Lattice constant c: calculated and measured

PrCo3Ga2 (P6/mmm). Experiment gives 4.114 Å (HoNi2.6Ga2.4 type). Calculations give 3.841 Å with PBE.

EuZn2P2 (P-3m1). Experiment gives 6.983 Å (15 K, powder XRD), 7.002 Å (trigonal anti-La2O3 (CaAl2Si2) type, single crystal, 213 K, single-crystal X-ray diffraction), 7.006 Å (single crystal, 293 K, single-crystal XRD) and 7.01 Å (powder, Guinier X-ray diffraction). Calculations give 7.004 Å with PBE0, 6.89 Å with r2SCAN, 7.003 Å with LAK, 6.723 Å with PBEsol, 7.008 Å with HSE06, 6.861 Å with PBE, 7.126 Å with B3LYP and 6.636 Å with LDA.

Cr5Ge3 (I4/mcm). Experiment gives 4.786 Å (D8m), 4.783 Å (D8_m (W5Si3 type)) and 4.78 Å (tetragonal). Calculations give 4.79 Å with BEEF-vdW, 4.99 Å with PBE0, 5.007 Å with HSE06, 4.645 Å with PBEsol, 4.747 Å with PBE, 4.964 Å with r2SCAN, 4.6 Å with LDA and 5.013 Å with r2SCAN+D4.

BaAu2O4 (I41/a). In the lab it is 10.251 Å (single crystal, single-crystal X-ray diffraction). Calculations give 10.2 Å with LDA, 10.27 Å with r2SCAN and 10.35 Å with PBE.

TbPO4 (I41/amd). Measurements give 6.07 Å (zircon), 6.07 Å (diffraction), 6.064 Å (diffraction) and 6.061 Å (diffraction). Calculations give 6.027 Å with SCAN, 6.042 Å with r2SCAN, 6.043 Å with revTPSS, 6.023 Å with PBEsol, 6.032 Å with HSE06, 6.033 Å with PBE0, 6.036 Å with r2SCAN+rVV10 and 6.081 Å with PBE.

KFe2As2 (I4/mmm). Measurements give 13.785 Å (1.7 K, neutron powder diffraction), 13.861 Å (ThCr2Si2 type, X-ray diffraction), 13.88 Å (single crystal, X-ray diffraction) and 13.837 Å (ThCr2Si2-type tetragonal (122-type), powder). Calculations give 13.41 Å with LDA, 13.88 Å with PBEsol and 14.28 Å with PBE.

NaMnAs (P4/nmm). Measurements give 7.077 Å (neutron powder diffraction), 7.082 Å (powder, 14 K, neutron diffraction) and 7.096 Å (high-resolution X-ray diffraction). Calculations give 7.099 Å with PBE and 7.032 Å with PBEsol.

MgCe2Ni2 (P4/mbm). In the lab it is 3.767 Å (X-ray diffraction). Calculations give 3.537 Å with PBEsol.